Simulation summary

CsTeF5 (Pnma) by r2SCAN meta-GGA -> volume 20 Å³ per atom
LaAgRbBr5 (C2/c) by r²SCAN+rVV10 -> volume 37 Å³ per atom
Sr3AuAl3Ge2 (P-62m) by r2SCAN meta-GGA -> volume 23 Å³ per atom
InAu2Tb2 (P4/mbm) by r2SCAN meta-GGA -> volume 23 Å³ per atom
TcNiZnO4 (P1) by r²SCAN+U -> volume 11 Å³ per atom
NaLiHg2F6 (R-3) by r2SCAN meta-GGA -> volume 13 Å³ per atom
La4SrP5 (Immm) by r²SCAN+rVV10 -> volume 28 Å³ per atom
Ga4RhRu2Y (R-3m) by r2SCAN meta-GGA -> volume 16 Å³ per atom
ZnNi15Co4 (P4/mmm) by r2SCAN meta-GGA -> volume 11 Å³ per atom
Sr7Al4Sn9 (Fmm2) by r2SCAN meta-GGA -> volume 31 Å³ per atom
C12H33F12N6NaO12Si2 (P-1) by r²SCAN+rVV10 -> volume 8 Å³ per atom
SnInZr6 (P-6m2) by r2SCAN meta-GGA -> volume 22 Å³ per atom
PuLi2NaCl8 (P-1) by r²SCAN+U -> volume 27 Å³ per atom
MnZrSb2 (P-3m1) by r2SCAN meta-GGA -> volume 24 Å³ per atom
BiSnRh2 (P2_1/c) by r2SCAN meta-GGA -> volume 20 Å³ per atom
RaO (Fm-3m) by r2SCAN meta-GGA -> volume 24 Å³ per atom
FeMnV (P3m1) by r2SCAN meta-GGA -> volume 12 Å³ per atom
Rb2AgBiCl6 (I4/m) by r²SCAN+rVV10 -> volume 29 Å³ per atom
PtZnNa2O4 (P2/m) by r2SCAN meta-GGA -> volume 11 Å³ per atom
Sn3Sb2As (I4/mmm) by r²SCAN+rVV10 -> volume 27 Å³ per atom
SnIn3Au12 (Pmm2) by r2SCAN meta-GGA -> volume 19 Å³ per atom
VFeO4-II by r²SCAN+U -> volume 12 Å³ per atom; vs measured: volume 11.86 Å³/atom (diffraction)
Y5Te (Cm) by r2SCAN meta-GGA -> volume 32 Å³ per atom
Bi4Ti5 (I4/m) by r2SCAN meta-GGA -> volume 24 Å³ per atom